Computed values

At the DFT-PBE level, silver(III) fluoride (R-3c) shows a ρ of 4.05 g/cm^3, an E_compound − E_competing phases of -49 meV per atom, a cohesive energy of the solid of 2.53 eV atom⁻¹ and a DOS at the Fermi level of 0.29 per eV per atom.

According to DFT-HSE06, Cs2PaTaO6 (Fm-3m) has a calculated Eg of 4.44 eV.

At the DFT-PBE level, Sm2S2IBr (Pc) (remark: 4f levels left out) shows a calculated Eg^dir of 2.49 eV.

According to r2SCAN+rVV10, Li2C12IBr (P1) has a ρ of 2.79 g/cm^3, a cohesive energy of the solid of 6.53 eV atom⁻¹ and a DOS at the Fermi level of 0.004 per eV per atom.

According to DFT-r2SCAN, CaRu2Zn3 (P6/mmm) has a calculated Eg of 0.00 eV.

At the DFT-HSE06 level, Fe(SCN)2 (C2/m) shows a calculated Eg of 2.95 eV. In the lab, it shows a band gap of 3.2 eV (powder, diffuse reflectance).

At the DFT-r2SCAN level, ThMgAl (P-62m) shows a ΔHf of -0.21 eV atom⁻¹.

According to r2SCAN+rVV10, PtRh2O4 (R-3m) has a total magnetic moment per atom of 0.00 Bohr magnetons per atom.

At the DFT-r2SCAN level, LuAuSn (F-43m) shows a ρ of 11.32 g/cm^3, an E_compound − E_competing phases of -163 meV per atom and a cohesive energy of the solid of 4.55 eV atom⁻¹.

At the DFT-r2SCAN level, CoFeO2(OH)2 (P-1) shows a bulk modulus K of 183 GPa.

At the r2SCAN+rVV10 level, K3Sc3Zr2O10 (C2/m) shows a ρ of 3.59 g/cm^3, an E_compound − E_competing phases of 40 meV per atom and a cohesive energy of the solid of 6.40 eV atom⁻¹.

At the DFT-r2SCAN level, Li2Eu2SbAs (P21/m) shows a total magnetic moment per atom of 2.33 Bohr magnetons per atom.

At the DFT-r2SCAN level, Th4Pa3Tc3 (P63mc) shows a total magnetic moment per atom of 0.00 Bohr magnetons per atom.

At the r2SCAN+U level, KNiAsO4 (R-3) shows a calculated Eg of 3.70 eV.

According to DFT-r2SCAN, VMn3B4 (Pm) has a highest magnetic moment on any atom of 2.30 μ_B, a volume magnetization μ0M of 1.10 T, an abs((N_↑ − N_↓)/(N_↑ + N_↓)) at EF of 43 % and a magnetic energy difference ΔE = E_other − EFM (lowest-energy other order) of 34 meV per magnetic atom.

At the DFT-HSE06 level, Rb2PbF6 (P-3m1) shows a calculated Eg^dir of 5.68 eV.